First-principles data

| crystal | symmetry | case | method | remark | result | experiment |
|---|---|---|---|---|---|---|
| Cd3STe2 | P3m1 | - | r2SCAN meta-GGA | - | lowest Γ-point phonon frequency excluding acoustic modes (imaginary reported as negative) 25.71 cm^-1; average lattice thermal conductivity at 300 K 3.875 W m-1 K-1; lattice thermal conductivity perpendicular to the c axis at 300 K 3.894 W m-1 K-1; c-axis lattice thermal conductivity at 300 K 3.839 W m-1 K-1; isotopically pure lattice thermal conductivity κ_pure at 300 K, averaged over x, y and z 3.923 W m-1 K-1 | - |
| PdAgO2 | Pmmm | - | BEEF-vdW | - | V/N 14 Å3/atom | - |
| ordered Al0.5Ga0.5P | P-4m2 | superlattice with a 2 + 2 repeat | OFR2 | - | V/N 20 Å3/atom | - |
| Cd3PClI2 | Pm | - | HSE06 hybrid DFT | - | calculated lowest direct band-gap energy E_dir 2.044 eV | - |
| CO2 | Pa-3 | at 2 GPa | r2SCAN+D3(BJ) | without LO-TO splitting | ω_max(Γ) 2406 cm^-1 | CO2 (alpha-CO2 (cubic), Pa-3): highest zone-centre phonon 2344 cm⁻¹ (film, 65 K, infrared transmission spectroscopy) |
| YScPdCu | Amm2 | - | DFT (PBEsol) | - | calculated VBM–CBM gap 0.0 eV | - |
| ordered Ga0.4Sc0.6N | R3m | - | DFT (PBEsol) | without LO-TO splitting | ω_max(Γ) 702 cm^-1 | - |
| Al6MoWCo4 | I4/mmm | - | r2SCAN meta-GGA | - | lattice parameter a 3.974 Å; unit cell dimension c 19.18 Å; mass per unit volume 7.426 g cm⁻³; average distance from each atom to its closest neighbor 2.486 Å | - |
| NbGe2 | I4/mmm | - | r2SCAN meta-GGA | - | resistivity–mean free path product in the basal plane 12.61 10⁻¹⁶ Ω m²; ρ_0λ along c 17.75 10⁻¹⁶ Ω m² | - |
| VBiO5 | C2/c | under biaxial strain of +1.5% in the (001) plane, other dimensions fixed | AM05+U | - | calculated lowest direct band-gap energy E_dir 1.014 eV | - |
| ScZrCo2 | Cmmm | - | r2SCAN+rVV10 | - | magnetic moment per atom 0.3 μB per atom | - |
| Cu2CdGeSe3S | P1 | - | r2SCAN meta-GGA | - | S–neighbour distance averaged over the 4 closest atoms 2.346 Å | - |